{"formula": "FeRhCoGa", "sg": "F-43m", "case": "(110) surface, 4.1 Å film", "xc": "HISS", "remark": "doubtful: the cells may be in different spin or electronic states, so their differences needn't come from the stated change", "magnetization M [μB per atom]": 1.44}
{"formula": "FeNi5", "sg": "P4/mmm, no. 123", "xc": "SOGGA", "magnetization M [μB per atom]": 0.94}
{"formula": "GdCuO2(11-20)", "sg": "R-3m, no. 166", "case": "t_film = 5.4 Å", "xc": "hybrid DFT (HSE06)", "magnetization M [μB per atom]": 1.75}
{"formula": "lacunar spinel V4GaSe8(001)", "sg": "F-43m, no. 216", "case": "t_film = 15.1 Å", "xc": "DFT-PBEsol", "magnetization M [μB per atom]": 0.37}
{"formula": "BaIrPtO6", "sg": "P312, no. 149", "xc": "OFR2", "magnetization M [μB per atom]": 0.31}
{"formula": "V2S3(10-11)", "sg": "R-3c, no. 167", "case": "t_film = 4.6 Å", "xc": "TM", "magnetization M [μB per atom]": 0.27}
{"formula": "Ti3Au4Al(100)", "sg": "I4/mmm, no. 139", "case": "t_film = 11.0 Å", "xc": "DFT-PBEsol", "magnetization M [μB per atom]": 0.24}
{"formula": "NaPrO2", "sg": "I41/amd, no. 141", "xc": "r²SCAN-L", "magnetization M [μB per atom]": 0.50}
{"formula": "VNb2TaO8", "sg": "Imm2", "xc": "DFT (r2SCAN)", "remark": "not the ground state", "magnetization M [μB per atom]": 0.33}
{"formula": "L12 CrPt3", "sg": "Pm-3m, no. 221", "xc": "HISS", "magnetization M [μB per atom]": 0.65, "measured": "net moment 0.63 μB/atom (from the magnetisation, on an annealed alloy)"}
{"formula": "FePt4Pd", "case": "(101)-cut slab, about 11 Å thick, with gold in place of the outermost platinum", "xc": "hybrid DFT (HSE06)", "magnetization M [μB per atom]": 0.81}
{"formula": "Li3SbNi2O6", "sg": "C2/m", "xc": "hybrid DFT (HSE06)", "magnetization M [μB per atom]": 0.33}
{"formula": "RbCo3O6", "case": "(010)-cut slab, ~13 Å thick, indexed on the ordered crystal's axes", "xc": "DFT-PBEsol", "magnetization M [μB per atom]": 0.33}
{"formula": "CoCu3(010)", "sg": "C2/m, no. 12", "case": "t_film = 6.1 Å", "xc": "DFT-PBEsol", "magnetization M [μB per atom]": 0.39}
{"formula": "Fe3Pt2Ni(110)", "sg": "P4/mmm, no. 123", "case": "t_film = 7.5 Å", "xc": "DFT (r2SCAN)", "magnetization M [μB per atom]": 1.85}
{"formula": "PrAlH6(11-20)", "sg": "R-3m, no. 166", "case": "t_film = 9.4 Å", "xc": "hybrid DFT (HSE06)", "magnetization M [μB per atom]": 0.25}
{"formula": "FeCo7", "sg": "P-6m2", "case": "(11-20) surface, 3.7 Å film", "xc": "DFT (r2SCAN)", "magnetization M [μB per atom]": 2.07}
{"formula": "Co4Cu(10-11)", "sg": "R-3m, no. 166", "case": "t_film = 8.5 Å", "xc": "MS-B86bl", "magnetization M [μB per atom]": 1.43}
{"formula": "ErSeI", "sg": "Pmmn, no. 59", "case": "two-dimensional structure, 1L nanosheet", "xc": "r²SCAN+D3(BJ)", "remark": "not the ground state", "magnetization M [μB per atom]": 1.00}
{"formula": "MgMnF4(001)", "sg": "C2/c, no. 15", "case": "t_film = 3.6 Å", "xc": "DFT-PBEsol", "magnetization M [μB per atom]": 0.83}
{"formula": "Fe4Ge", "case": "(110)-cut slab, about 9 Å thick, with molybdenum in place of the outermost iron", "xc": "DFT-PBEsol", "magnetization M [μB per atom]": 0.97}
{"formula": "L12 Pd3Fe", "sg": "Pm-3m", "xc": "DFT-PBEsol", "magnetization M [μB per atom]": 1.08, "measured": "saturation moment per atom 1.147 μB (experimental moment per unit cell)"}
{"formula": "H2MnOCl2", "sg": "Pnma, no. 62", "xc": "hybrid DFT (HSE06)", "magnetization M [μB per atom]": 0.83}
{"formula": "EuZnAl3", "sg": "F222", "xc": "DFT (r2SCAN)", "magnetization M [μB per atom]": 1.39}
{"formula": "Co3Pt2Al(101)", "sg": "P4/mmm, no. 123", "case": "t_film = 10.4 Å", "xc": "rev-vdW-DF2", "magnetization M [μB per atom]": 0.79}
{"formula": "FePd3Cu(110)", "sg": "Cmcm, no. 63", "case": "t_film = 7.6 Å", "xc": "DFT (r2SCAN)", "magnetization M [μB per atom]": 0.88}
{"formula": "FePtNi(100)", "sg": "C2, no. 5", "case": "t_film = 8.5 Å", "xc": "hybrid DFT (HSE06)", "magnetization M [μB per atom]": 1.54}
{"formula": "Cs2MnF2Cl4", "sg": "I4/mmm, no. 139", "xc": "hybrid DFT (HSE06)", "magnetization M [μB per atom]": 0.33}
{"formula": "NiGeO3(0001)", "sg": "R-3, no. 148", "case": "t_film = 18.2 Å", "xc": "DFT-PBEsol", "magnetization M [μB per atom]": 0.40}
{"formula": "Fe2Ge", "case": "(110)-cut slab, approximately 11 Å thick", "xc": "HISS", "magnetization M [μB per atom]": 1.93}
{"formula": "Ru2Co3", "sg": "C2/m", "case": "(100) surface, 7.2 Å film", "xc": "DFT (LDA)", "magnetization M [μB per atom]": 0.86}
{"formula": "SrMnRhGe2(100)", "sg": "I-4m2, no. 119", "case": "t_film = 4.1 Å", "xc": "DFT (r2SCAN)", "magnetization M [μB per atom]": 0.80}